{"formula": "monoclinic MnHfN2 (manganese hafnium nitride)", "sg": "P2/c", "xc": "DFT-r2SCAN", "maximum local magnetic moment [μB]": 4.08, "μ_0M_s [T]": 0.00, "energy by which FM order is favored over the best competing order [meV per magnetic atom]": -87}
{"formula": "rhombohedral Pt3AlO2 (platinum aluminum oxide)", "sg": "R-3m", "xc": "DFT-r2SCAN", "remark": "the magnetic order is undecided", "maximum local magnetic moment [μB]": 0.46, "μ_0M_s [T]": 0.17, "modulus of the electron spin polarization P(EF) [%]": 25, "energy by which FM order is favored over the best competing order [meV per magnetic atom]": 0.0}
{"formula": "monoclinic ZrV2O5 (zirconium vanadium oxide)", "sg": "P21/c", "xc": "r2SCAN+U", "maximum local magnetic moment [μB]": 1.47, "μ_0M_s [T]": 0.00, "energy by which FM order is favored over the best competing order [meV per magnetic atom]": -6}
{"formula": "monoclinic Sn2WO4 (tin tungsten oxide)", "sg": "P21/c", "xc": "r2SCAN+rVV10", "remark": "the magnetic order is undecided", "maximum local magnetic moment [μB]": 0.74, "μ_0M_s [T]": 0.00, "modulus of the electron spin polarization P(EF) [%]": 0.00, "energy by which FM order is favored over the best competing order [meV per magnetic atom]": -3}
{"formula": "BiCuNi2O6", "sg": "Pnma", "xc": "r2SCAN+U+rVV10", "maximum local magnetic moment [μB]": 1.68, "μ_0M_s [T]": 0.00, "energy by which FM order is favored over the best competing order [meV per magnetic atom]": -11}
{"formula": "tetragonal Ni2Cu3Au4 intermetallic", "sg": "I4/mmm", "xc": "DFT-r2SCAN", "remark": "the magnetic order is undecided", "maximum local magnetic moment [μB]": 0.74, "μ_0M_s [T]": 0.12, "modulus of the electron spin polarization P(EF) [%]": 42, "energy by which FM order is favored over the best competing order [meV per magnetic atom]": 3}
{"formula": "orthorhombic FeCoAl4 intermetallic", "sg": "F222", "xc": "DFT-r2SCAN", "maximum local magnetic moment [μB]": 1.42, "μ_0M_s [T]": 0.15, "modulus of the electron spin polarization P(EF) [%]": 100, "energy by which FM order is favored over the best competing order [meV per magnetic atom]": 15}
{"formula": "triclinic Ca5VP4 (calcium vanadium phosphide)", "sg": "P-1", "xc": "DFT-r2SCAN", "maximum local magnetic moment [μB]": 1.77, "μ_0M_s [T]": 0.00, "modulus of the electron spin polarization P(EF) [%]": 0.00, "energy by which FM order is favored over the best competing order [meV per magnetic atom]": -74}
{"formula": "monoclinic AuMoN (gold molybdenum nitride)", "sg": "P21/m", "xc": "DFT-r2SCAN", "maximum local magnetic moment [μB]": 0.90, "μ_0M_s [T]": 0.00, "modulus of the electron spin polarization P(EF) [%]": 0.00, "energy by which FM order is favored over the best competing order [meV per magnetic atom]": -75}
{"formula": "MgNiMnO4", "sg": "Cmmm", "xc": "r2SCAN+U", "maximum local magnetic moment [μB]": 2.66, "μ_0M_s [T]": 0.00, "energy by which FM order is favored over the best competing order [meV per magnetic atom]": -25}
{"formula": "tetragonal CsFeO2 (cesium iron oxide)", "sg": "I-42d", "lab value": "CsFeO2 (Pbca): ordered moment 3.9 μB (for Fe, neutron powder diffraction)", "xc": "r2SCAN+U", "maximum local magnetic moment [μB]": 3.67, "μ_0M_s [T]": 0.00, "energy by which FM order is favored over the best competing order [meV per magnetic atom]": -343.7}
{"formula": "rhombohedral Mn3CoGe4 (manganese cobalt germanide)", "sg": "R3", "xc": "DFT-r2SCAN", "maximum local magnetic moment [μB]": 2.88, "μ_0M_s [T]": 0.90, "modulus of the electron spin polarization P(EF) [%]": 8, "energy by which FM order is favored over the best competing order [meV per magnetic atom]": 18}
{"formula": "monoclinic BaLaMnF7 (barium lanthanum manganese fluoride)", "sg": "Pc", "xc": "r2SCAN+U", "remark": "the magnetic order is undecided", "maximum local magnetic moment [μB]": 4.26, "μ_0M_s [T]": 0.40, "energy by which FM order is favored over the best competing order [meV per magnetic atom]": 0.0}
{"formula": "orthorhombic Mn2AlO5(OH)", "sg": "Pmn21", "xc": "DFT-r2SCAN", "maximum local magnetic moment [μB]": 2.44, "μ_0M_s [T]": 0.00, "energy by which FM order is favored over the best competing order [meV per magnetic atom]": -41}
{"formula": "monoclinic LiAgFe2S4 (lithium silver iron sulfide)", "sg": "Pc", "xc": "DFT-r2SCAN", "maximum local magnetic moment [μB]": 3.42, "μ_0M_s [T]": 0.00, "energy by which FM order is favored over the best competing order [meV per magnetic atom]": -496}
{"formula": "rhombohedral CaFe2O4 (calcium iron oxide)", "sg": "R-3m", "lab value": "CaFe2O4 (Pnma): ordered moment 4 μB (for Fe, 4.2 K)", "xc": "DFT-r2SCAN", "maximum local magnetic moment [μB]": 3.56, "μ_0M_s [T]": 0.00, "energy by which FM order is favored over the best competing order [meV per magnetic atom]": -184}